Calculated properties

formula  space group  system  lab value  functional  remark  result
ordered Ba$_{0.875}$Ca$_{0.125}$  Fm-3m  Hf$_{Ca}$, 1 out of 4  -  DFT (r2SCAN)  -  a-axis lattice constant 12.47 Å; average bond length at the dopant site (12 nearest neighbors) 4.178 Å; relative variation of the volume per atom -4.582 %
Ba$_{3}$O$_{9}$W$_{2}$  R-3c  Lu$_{Ba}$, 1 out of 6  -  r2SCAN+D3(BJ)-ATM  -  net spin magnetic moment per cell 1 μB; largest local magnetic moment (spin contribution) 0.200 μB
hcp Co  -  -  volume = 11.07 Å³/atom (diffraction)  DFT (r2SCAN)  -  average volume per atom 10.6 Å³/atom
Al$_{2}$CoHf$_{2}$Ir$_{2}$Ni  P-4m2  -  -  DFT (PBEsol)  -  ΔE$_{f}$ -0.78 eV/atom
La2PtAl6Si4  R-3m  (10-11) surface, 10.8 Å film  -  DFT (r2SCAN)  -  work function Φ 3.54 eV
Ta2Si  Pnma  (100) surface, 6.7 Å film  -  hybrid DFT (HSE06)  -  work function Φ 3.54 eV
C$_{2}$GeTi$_{4}$Zn  P-6m2  (11-20) slab, slab thickness = 4.6 Å  -  DFT (LDA)  -  average DOS within approximately ±0.2 eV of the Fermi level 0.650 states/eV per atom
Br$_{2}$Li$_{4}$O  I4/mmm  (100) slab, slab thickness = 3.9 Å  -  hybrid DFT (HSE06)  -  surface formation energy 0.32 J m⁻²
Sc2O  P-3m1  -  -  PET-MAD-S 1.6 (machine-learned potential)  -  average volume per atom 15.3 Å³/atom
Ba$_{2}$InO$_{6}$Os  Fm-3m  La$_{Ba}$, 1 out of 8  -  DFT (PBEsol)  not the ground state  net spin magnetic moment per cell 11 μB; largest local magnetic moment (spin contribution) 1.381 μB
As$_{2}$BaCa$_{2}$O$_{8}$  R-3  neutral V$_{Ca}$, pure-element reservoirs, 26-atom supercell  -  SCAN+rVV10  doubtful: it includes the strain energy of another functional's geometry  formation enthalpy 11.17 eV
CuO$_{2}$Rb  C2/c  Ba$_{Rb}$, 1 out of 8  -  DFT (LDA)  doubtful: it includes the strain energy of another functional's geometry  substitution energy -2.69 eV
O$_{8}$Ti$_{3}$W  P2/m  -  -  hybrid DFT (HSE06)  -  average DOS within approximately ±0.4 eV of the Fermi level 0.334 states/eV per atom
Co$_{3}$Mn  I4/mmm  (100) slab, slab thickness = 3.5 Å  -  DFT (PBEsol)  -  calculated VBM–CBM gap 0.00 eV
Hf2TiTaN  P4/mmm  Nb substituting for Hf, 1 in 12  -  optPBE-vdW  -  average DOS within approximately ±0.4 eV of the Fermi level 0.758 states/eV per atom
BaGa$_{3}$  -  (10-11)-oriented slab, approximately 7 Å thick  -  DFT (r2SCAN)  -  average DOS within approximately ±0.2 eV of the Fermi level 0.604 states/eV per atom
PtSn$_{2}$Ti$_{6}$  P-62m  -  -  DFT (r2SCAN)  -  average DOS within approximately ±0.4 eV of the Fermi level 0.963 states/eV per atom
Pd$_{4}$W  -  (001)-oriented slab, ca. 8 Å thick, outermost palladium exchanged for platinum  -  DFT (r2SCAN)  -  work function Φ 5.37 eV
Co3BSn  Pm-3m  neutral Sn vacancy, 35-atom cell  -  WC  -  average DOS within approximately ±0.4 eV of the Fermi level 0.958 states/eV per atom; spin polarization near the Fermi level -12.24 %; net spin magnetic moment per cell 3.293 μB; largest local magnetic moment (spin contribution) 0.262 μB
Ca$_{3}$Cu$_{2}$O$_{5}$  Immm  -  -  DFT (LDA)  -  average DOS within approximately ±0.4 eV of the Fermi level 0.185 states/eV per atom
Ir$_{2}$Si$_{2}$U  I4/mmm  Sr$_{U}$, 1 out of 6  -  DFT (PBEsol)  -  substitution energy -0.12 eV
Au$_{3}$Ba$_{2}$PdZn$_{4}$  P-4m2  Ga$_{Au}$ (4-fold site), 1 out of 12  -  DFT (PBEsol)  -  substitution energy 0.44 eV
CoS$_{4}$Ti$_{2}$  C2/m  (010) slab, slab thickness = 6.6 Å  -  DFT (r2SCAN)  -  average DOS within approximately ±0.2 eV of the Fermi level 0.600 states/eV per atom
Ba$_{2}$IrNiZn$_{6}$  R-3m  (11-20) slab, slab thickness = 9.9 Å  -  DFT (r2SCAN)  -  work function Φ 3.25 eV